Computed values

Formula; Symmetry; Case; Functional; Remark; Result; measured
tetragonal TiPd2Cu; I4/mmm, no. 139; in the HfPd2Cu lattice; optB88-vdW; -; "density of states within about 0.2 eV of the Fermi level 0.561 states/eV per atom; mean Fermi velocity 3.679 10⁵ m/s"; -
tetragonal MgIn2S4; P-42m, no. 111; -; r2SCAN; -; volume 25.3 Å³/atom; MgIn2S4 (Fd-3m): volume = 21.80 Å³/atom (diffraction)
1T-MnSe2; -; -; rVV10; without LO-TO splitting; top optical phonon 271 cm-1; -
hexagonal VNbCSn; P-6m2, no. 187; -; r2SCAN; -; "resistivity from phonons at 300 K (in the basal plane) 18.86 μΩ cm; resistivity from phonons at 300 K (along c) 50.23 μΩ cm; electron-phonon coupling constant λ 0.479; electrons' mean free path at 300 K 4.941 nm"; -
Cd4HgO5; I4/m; -; r2SCAN; -; density of states within about 0.2 eV of the Fermi level 0.129 states/eV per atom; -
orthorhombic Hf2ZrWN4; Pmm2, no. 25; -; r2SCAN; -; phonon-limited resistivity at 300 K 47.8 μΩ cm; -
Ag2Al2SeS3; C2; -; PBEsol; -; bulk modulus 70 GPa; -
cubic SnCoGe; F-43m, no. 216; -; PBEsol; -; energy of formation -0.13 eV/atom; -
tetragonal Nb4CuGa; I422, no. 97; -; HSE06; -; lowest optical phonon at the zone centre (negative if imaginary) 99.46 cm⁻¹; -
orthorhombic Cr2Mn; Cmcm, no. 63; biaxially strained by -1.6% in the (010) plane; r2SCAN; -; "density of states within about 0.2 eV of the Fermi level 1.067 states/eV per atom; energy relative to the unstrained cell 9.055 meV/atom; mean in-plane stress, positive in tension -8.489 GPa"; -
tetragonal SrAl2Te4; I422, no. 97; biaxially strained by -1.5% in the (001) plane; WC; -; "energy relative to the unstrained cell 2.621 meV/atom; mean in-plane stress, positive in tension -0.875 GPa"; -
trigonal AlBN2; P3m1, no. 156; at 4 GPa; PBEsol on HSE06 bands + SOC; -; "electron mobility at 300 K (mean over directions) 150.5 cm²/(V s); electron mobility at 300 K (in the basal plane) 107.7 cm²/(V s); electron mobility at 300 K (along c) 236.0 cm²/(V s)"; -